First-principles data

With revPBE, we obtain for Nb₂CAs MAX phase a calculated band gap Eg of 0.00 eV. In experiments on Nb2CAs (P63/mmc), the band gap is 0 eV (a metal, no gap).
Calculations on BeCdSSe in No. 156 with DFT-PBE yield a calculated band gap Eg of 1.03 eV.
With GW (G0W0 from PBE), we obtain for zinc blende BeSe (uniaxial strain ε = +2.4% along [110]) a calculated band gap Eg of 3.57 eV. In experiments on unstrained BeSe (adamantine, F-43m), the band gap is 4.3 eV (300 K).
With GW (G0W0 from PBE), we obtain for zinc blende InP in No. 216 (+2% biaxial strain in (110), no Poisson relaxation) a calculated band gap Eg of 0.94 eV. Experimentally, unstrained InP (sphalerite, F-43m) has a band gap of 1.35 eV (at Γ).
With DFT-PBE, we obtain for zinc-blende BeS in F-43m a calculated band gap Eg of 3.15 eV. As measured, BeS (F-43m) has a band gap of 5.5 eV.
Calculations on AgInSn in R3m with DFT-PBEsol yield a calculated band gap Eg of 0.00 eV.
With DFT (LDA), we obtain for O3-CoNaO₂ (P = 2.5 GPa) a calculated band gap Eg of 0.79 eV.
Calculations on B2 BePd in Pm-3m with DFT (LDA) yield a calculated band gap Eg of 0.00 eV.
Calculations on KNO₃ in No. 160 (P = 16 GPa) with GW (G0W0 from PBE) yield a calculated band gap Eg of 6.39 eV.
With DFT-HSE06, we obtain for ceria (CeO₂) (uniaxial strain ε = +2% along [111]) a calculated band gap Eg of 3.57 eV. Experimentally, unstrained CeO2 (Fm-3m) has a band gap of 3.2 eV (approximate value).
With PW91, we obtain for Ti2AlN in P63/mmc (at 5 GPa) a calculated band gap Eg of 0.00 eV. When Ti2AlN (MAX phase, P63/mmc) at ambient pressure is measured, the band gap is 0 eV (a metal, no gap).
Calculations on InAl2N3 in P3m1 with DFT-HSE06 yield a calculated band gap Eg of 2.32 eV.